Simulation summary

orthorhombic FeCoPtNi in Pmmm, -0.75% uniaxial strain along [010] by RPBE → net spin moment 1.40 μ_B/atom [measured: unstrained FeCoPtNi (alloy, Fm-3m): saturation moment per atom 1.452 μB (50 K, isothermal magnetization)]
trigonal Zr3Mo2AlN6 in P3m1 by SevenNet-l3i5 (machine-learned potential) → minimum optical phonon frequency ω_min at the Γ point (imaginary modes negative) 12.06 cm-1
orthorhombic ordered Hf0.25Zr0.25Ti0.5O2 in C222, -1% biaxial strain in the (100) plane by PBE → computed direct band gap 2.186 eV
GaN5O14 in I-4, +4.5% biaxial strain in the (001) plane, other dimensions held by HSE06@PBE → computed band gap 3.69 eV
cubic aluminum nitride in F-43m by TPSS → volume 10.6 A^3/atom [measured: AlN (P63mc): volume 10.43 Å³/atom (diffraction)]
tetragonal ordered Mg0.75Zn0.25O in P4/mmm, at 20 GPa by r2SCAN → computed direct band gap 5.295 eV
galena (lead(II) sulfide), -0.5% biaxial strain in the (001) plane by PET-OMat-S (machine-learned potential) → volume 26.8 A^3/atom [measured: unstrained PbS (Fm-3m): volume 25.86 Å³/atom (120 K, diffraction)]
tetragonal ordered TlCl0.5Br0.5 in P4/mmm by PBEsol → energy relative to the R-3m ordering 6.697 meV atom⁻¹
tetragonal ordered Ta0.8Nb0.2C in I4/mmm, at 2 GPa by TPSS → DOS near EF (about ±0.2 eV) 0.319 states/eV per atom
RbAu3Se2 in P-3m1 by HSE06@PBE → computed direct band gap 2.648 eV
orthorhombic ordered InP0.875As0.125 in Fmm2 by LDA → computed direct band gap 0.329 eV
CdZnS2 in P3m1, +2.4% biaxial strain in the (0001) plane by HSE06 → computed direct band gap 2.431 eV
Au2Pb in Fd-3m, -2% biaxial strain in the (001) plane by PET-OMat-S (machine-learned potential) → energy difference ΔE with respect to the unstrained lattice 1.524 meV atom⁻¹, mean in-plane normal stress in the tension-positive convention -0.644 GPa
tetragonal Ag2InTaO5 in P4mm by PBEsol (remark: doubtful: it includes the strain energy of another functional's geometry) → ΔHf -1.30 eV atom⁻¹
orthorhombic magnesium orthosilicate in Pbam by PBE+D4 (remark: doubtful: it includes the strain energy of another functional's geometry) → ΔHf -2.70 eV atom⁻¹ [measured: Mg2SiO4 (Pnma): formation enthalpy -2174 kJ/mol (298 K)]
Hf2TiC3 in P-3m1, -0.75% biaxial strain in the (0001) plane by PBE → DOS near EF (about ±0.2 eV) 0.145 states/eV per atom, energy difference ΔE with respect to the unstrained lattice 2.336 meV atom⁻¹, mean in-plane normal stress in the tension-positive convention -4.051 GPa
trigonal SnSi2 in P3m1 by HSEsol → computed direct band gap 0.623 eV
tantalum ditelluride, two-dimensional crystal, +3% biaxial strain in its plane by LDA → mean NN distance 2.780 angstrom, thickness t measured between outermost atomic centres 3.550 angstrom, shortest center-to-vertex distance in the Ta coordination polyhedron 2.780 angstrom, longest Ta bond length in the first coordination shell 2.780 angstrom
cubic YSn3 by WC → Fermi-surface average of vF 7.192 10⁵ m/s
orthorhombic Sr2OBr2 in Cmmm by r2SCAN (remark: doubtful) → orientationally averaged effective hole mass (harmonic average) 1.524 m₀
monoclinic dicopper tin trisulfide in Cm, Cm order by SevenNet-l3i5 (machine-learned potential) → volume 20.6 A^3/atom [measured: Cu2SnS3 (Cc): volume 20.06 Å³/atom (293 K, diffraction)]
Mn2FeNi3 in Pmmm, -3% uniaxial strain along [100] by PBEsol → volume 10.4 A^3/atom
tetragonal NaAuRe2O8 in I-4, at 3 GPa by r2SCAN → volume 13.1 A^3/atom
NiPS3 in C2/m by LDA+U → largest atomic spin magnetic moment 1.375 μ_B [measured: ordered moment 1.05 μB (monoclinic layered honeycomb, for Ni, quoted from earlier experiment)]
Al6As5Sb in Cm by HSEsol → computed band gap 1.77 eV
orthorhombic tantala in Cmmm by PBEsol (remark: doubtful) → effective mass of electrons 0.38 m₀
GeSi3 in R3m, +1% biaxial strain in the (0001) plane by GW (G₀W₀@PBE) → computed direct band gap 1.475 eV
tetragonal magnesium metastannate in P4mm by MACE-MPA-0+D3(BJ) (machine-learned potential) → ΔHf -1.95 eV atom⁻¹
tetragonal PtCo2Al6 in P4/mmm by PBEsol → DOS near EF (about ±0.2 eV) 0.511 states/eV per atom
tetragonal ZrSi3O8 in P-4m2, +1.5% biaxial strain in the (001) plane by PBEsol → orientationally averaged effective hole mass (harmonic average) 1.872 m₀, energy difference ΔE with respect to the unstrained lattice 2.507 meV atom⁻¹, mean in-plane normal stress in the tension-positive convention 1.423 GPa
PbSiCSn in P3m1 by PBEsol → ΔHf 0.53 eV atom⁻¹
monoclinic ordered Ga0.5Al0.5N in Pm by MACE-MPA-0+D3(BJ) (machine-learned potential) → ΔHf -1.09 eV atom⁻¹